crystal, space group, system, measured, method, remark, result
GaTe, -, "2D slab, in-plane εxx = εyy = -1%", -, DFT (PBE), -, electron affinity 3.71 eV
KMgAs, P4/nmm, -3% biaxial strain in the (100) plane, -, PW91, without LO-TO splitting, highest zone-center phonon frequency 312 cm-1
Tl₂TaNbS₅O, Pmmm, under 1 GPa, -, DFT (PBEsol), -, volume 20.6 Å³/atom
rock-salt SnSb, Fm-3m, -, "density 6.94 g/cm³ (B1), a = 6.13 Å (NaCl type)", DFT (PBEsol), -, density 7.073 g/cm³; mean distance to the nearest neighbour 3.045 Å; lattice constant a 6.090 Å; mean distance from the Sb site to its 6 nearest neighbours 3.045 Å
NaSb, P2₁/c, -, "formation enthalpy -15.8 kcal/mol (monoclinic, 298 K)", DFT (PBE), -, formation energy -0.33 eV/atom
V₃Pb, P6₃/mmc, -, V3Pb (Pm-3n): volume 15.04 Å³/atom (diffraction), PET-OMat-S (machine-learned potential), -, volume 16.5 Å³/atom
Fe₄N, Pm-3m, -, -, DFT (PBEsol), -, density of states within about 0.2 eV of the Fermi level 1.154 states/eV per atom; spin polarisation near the Fermi level -33.52 %; energy relative to the P-43m structure -296.6 meV/atom
TaRuN₂, P-6m2, -, -, DFT (PBEsol), without LO-TO splitting, highest zone-center phonon frequency 593 cm-1
Ta₄WN₅, P-6m2, under uniaxial strain of +2% in the [0001] direction, -, DFT (PBEsol), -, calculated band gap 0.00 eV
VTe2, -, "sheet, on the lattice of MoTe2", -, revPBE, -, net magnetic moment 0.32 μB/atom
ZnIn5, R32, -, -, MACE-MPA-0 (machine-learned potential), -, lowest optical phonon at the zone centre (negative if imaginary) 14.97 cm⁻¹
body-centered cubic Ni, -, -, -, DFT (PBE), doubtful: the cell is unstable against strain in DFT, elastic constant C11 141.8 GPa; elastic constant C12 222.0 GPa; elastic constant C44 154.7 GPa
In₂ScGa₂AlN₆, Cm, under uniaxial strain of -0.5% in the [001] direction, -, DFT (PBEsol), -, mean electron effective mass 0.20 m_e
KNaTa₂O₆, P4/mmm, "(110)-plane biaxial strain: +2.4%, cell clamped out of plane", -, DFT (PBE), -, mean distance to the nearest neighbour 2.192 Å; shortest distance from O to its first shell of neighbours 2.027 Å; longest distance from O to its first shell of neighbours 2.072 Å
MgSnO₃, R3c, under 5 GPa, -, AM05, -, volume 11.1 Å³/atom
SnZn₂O₃, I-4m2, -, -, DFT (PBEsol), -, density 5.938 g/cm³; mean distance to the nearest neighbour 2.037 Å; lattice constant a 3.355 Å; lattice constant c 14.78 Å; mean distance from the Sn site to its 4 nearest neighbours 2.299 Å
CaCl₂, -, "2D slab, +3% in-plane uniaxial strain perpendicular to the shortest lattice vector, other dimensions fixed", -, DFT (PBEsol), doubtful, hole mass (harmonic mean over directions) 3.230 m_e
Ge₃C, P-4m2, -, -, GFN1-xTB (tight binding), -, elastic constant C44 50.23 GPa; Poisson's ratio (Hill average) 0.290; Vickers hardness (empirical estimate) 7.052 GPa; longitudinal speed of sound in a polycrystal 5.499 km/s; transverse speed of sound in a polycrystal 2.991 km/s; elastic Debye temperature 377.1 K
HgCd₂SeTe₂, I-4m2, -, -, PET-OMat-S (machine-learned potential), -, formation energy -0.40 eV/atom
CoNi₃B₂, Fmm2, +1.5% equibiaxial strain in (001), -, SevenNet-l3i5 (machine-learned potential), -, volume 8.9 Å³/atom
L10 NiZn, -, -, volume 12.19 Å³/atom (diffraction), PET-MAD-S 1.6 (machine-learned potential), -, volume 11.5 Å³/atom
GaAlN2, Pmn21, "+1.6% biaxial strain in the (001) plane, other dimensions held", -, SevenNet-0+D3(BJ) (machine-learned potential), -, "energy relative to the unstrained cell 8.204 meV/atom; mean in-plane stress, positive in tension 7.258 GPa"
Fe₄CoPt₂Ni, Amm2, under +1.8% shear between [001] and [010], -, DFT (PBEsol), -, density of states within about 0.2 eV of the Fermi level 1.008 states/eV per atom; spin polarisation near the Fermi level -46.53 %; largest spin moment on one atom 2.643 μB; energy relative to the unstrained cell 0.858 meV/atom; shear stress 1.169 GPa
Li₂PtIn, F-43m, -, -, PET-OMAD-S (machine-learned potential), -, formation energy -0.55 eV/atom
Bi2O2Se, I4/mmm, -, -, DFT (PBE), -, lowest optical phonon at the zone centre (negative if imaginary) 22.85 cm⁻¹
Ge₃Si₃N₈, P-6, -, -, MACE-MPA-0+D3(BJ) (machine-learned potential), -, formation energy -0.74 eV/atom
TaSiC₂, P3m1, "ordering with P3m1 symmetry, 38% of pairs unlike", -, PET-OMat-S (machine-learned potential), -, formation energy 0.04 eV/atom
B20 CoSi, -, +0.8% equibiaxial strain in (111), -, PET-OMat-S+D3(BJ) (machine-learned potential), -, "energy relative to the unstrained cell 1.925 meV/atom; mean in-plane stress, positive in tension 3.590 GPa"
Ru2Rh, Cmcm, -3% biaxial strain in the (100) plane, -, DFT (PBE), -, density of states within about 0.2 eV of the Fermi level 0.803 states/eV per atom
Ca2FeNbO6, P4/mmm, -, -, DFT (PBEsol), -, density of states within about 0.2 eV of the Fermi level 0.291 states/eV per atom; spin polarisation near the Fermi level -53.12 %; largest spin moment on one atom 2.247 μB
alpha-SnS, Pnma, -, -, rev-vdW-DF2, -, longest distance from S to its first shell of neighbours 2.695 Å
Sn₃Si₅, Pmm2, -, -, DFT (PBEsol), without LO-TO splitting, highest zone-center phonon frequency 431 cm-1